{"formula": "perovskite KNiF₃", "sg": "#221", "case": "+0.8% biaxial strain in the (001) plane", "xc": "PBEsol", "remark": "doubtful", "lowest optical phonon at the zone centre (negative if imaginary) [cm⁻¹]": 136.7}
{"formula": "GaBP2", "sg": "R3m", "case": "+1% uniaxial strain along [0001], other dimensions held", "xc": "rSCAN", "energy relative to the unstrained cell [meV/atom]": 1.358, "uniaxial stress, positive in tension [GPa]": 2.864}
{"formula": "WSTe", "sg": "#160", "xc": "HSEsol", "calculated smallest direct gap [eV]": 1.967}
{"formula": "Ti2CN", "sg": "R-3m", "case": "+1.5% uniaxial strain along [1-100]", "xc": "PBEsol", "density of states within about 0.2 eV of the Fermi level [states/eV per atom]": 0.341, "mean Fermi velocity [10⁵ m/s]": 5.834}
{"formula": "CdZn₅O₆", "sg": "#156", "case": "+1% biaxial strain in the (0001) plane", "xc": "MACE-MPA-0 (machine-learned potential)", "volume [Å³/atom]": 13.2}
{"formula": "MnFe₄Pt₂Ni₃", "sg": "#6", "case": "-0.5% uniaxial strain along [010]", "xc": "PBE", "volume [Å³/atom]": 12.6}
{"formula": "Fe₃CoPt₂", "sg": "#156", "xc": "PET-OMat-S (machine-learned potential)", "volume [Å³/atom]": 12.7}
{"formula": "CdSiO₃", "sg": "#148", "case": "at 2 GPa", "xc": "HSE06", "calculated band gap [eV]": 4.01, "experimental value": "CdSiO3 (P21/c) at ambient pressure: band gap 5.1 eV (powder, 10 K, synchrotron UV-VUV luminescence excitation edge)"}
{"formula": "bcc Fe", "sg": "#229", "xc": "WC", "magnetic moment [μB/atom]": 2.13, "experimental value": "saturation moment per atom 2.22 μB (bulk)"}
{"formula": "LaRh3Ga2", "sg": "P6/mmm", "case": "-2% biaxial strain in the (0001) plane", "xc": "MACE-MPA-0 (machine-learned potential)", "energy relative to the unstrained cell [meV/atom]": 10.74, "mean in-plane stress, positive in tension [GPa]": -5.016}
{"formula": "ordered Si₂.₂₅Ge₀.₇₅N₄", "sg": "#1", "case": "-1% biaxial strain in the (100) plane", "xc": "PBE", "lowest optical phonon at the zone centre (negative if imaginary) [cm⁻¹]": 150.2, "mean electronic relative permittivity": 4.490, "long-wavelength refractive index (mean over directions)": 2.119}
{"formula": "PdTe", "sg": "#166", "xc": "PBE+D3(BJ)", "formation energy [eV/atom]": -0.28, "experimental value": "PdTe (kotulskite, P63/mmc): formation enthalpy -37.7 kJ/mol, or -0.195 eV/atom (298.15 K)"}
{"formula": "Pb4SiC3", "sg": "P3m1", "case": "at 4 GPa", "xc": "r²SCAN+rVV10", "density of states within about 0.2 eV of the Fermi level [states/eV per atom]": 0.274}
{"formula": "Zn2GeSiN4", "sg": "P21", "xc": "optB88-vdW", "electron effective mass [m_e]": 0.28}
{"formula": "TiO₂", "sg": "#154", "xc": "HSEsol", "calculated smallest direct gap [eV]": 4.975, "experimental value": "TiO2 (anatase, I41/amd): smallest direct gap 3.5 eV"}
{"formula": "BiSbSe₃", "sg": "#160", "xc": "PBE+D3", "remark": "without LO-TO splitting", "highest zone-center phonon [cm-1]": 193}
{"formula": "Sr2AlTaO6", "sg": "P4/mmm", "case": "+2% biaxial strain in the (001) plane", "xc": "PET-MAD-S 1.6 (machine-learned potential)", "energy relative to the unstrained cell [meV/atom]": 10.61, "mean in-plane stress, positive in tension [GPa]": 6.825}
{"formula": "PtNi₄", "sg": "#12", "case": "spins alternating (010) planes", "xc": "PBEsol", "magnetic moment [μB/atom]": 0.00}
{"formula": "ordered WSe₀.₅Te₁.₅", "case": "2D form", "xc": "LDA", "remark": "doubtful", "ionization potential [eV]": 4.91}
{"formula": "Al₂Ga₂P₂AsSb", "sg": "#8", "case": "-1% biaxial strain in the (100) plane", "xc": "PBEsol", "longest distance from As to its first shell of neighbours [Å]": 2.474, "strain normal to the (100) plane [%]": 0.516}
{"formula": "Ba₂MnVSb₄", "sg": "#119", "case": "+3% biaxial strain in the (001) plane", "xc": "PBEsol", "remark": "not the ground state", "density of states within about 0.2 eV of the Fermi level [states/eV per atom]": 0.641, "spin polarisation near the Fermi level [%]": -11.78, "largest spin moment on one atom [μB]": 3.227, "energy relative to the unstrained cell [meV/atom]": 9.181, "mean in-plane stress, positive in tension [GPa]": 1.746}
{"formula": "K₄AsF", "sg": "#166", "xc": "PBEsol", "formation energy [eV/atom]": -0.97}
{"formula": "SnZnTe2", "case": "sheet", "xc": "PBE", "electron effective mass [m_e]": 0.32}
{"formula": "ordered Sc₀.₅In₀.₅N", "sg": "#156", "case": "+1.5% biaxial strain in the (0001) plane, other dimensions held", "xc": "PBEsol", "energy relative to the unstrained cell [meV/atom]": 6.657, "mean in-plane stress, positive in tension [GPa]": 4.891}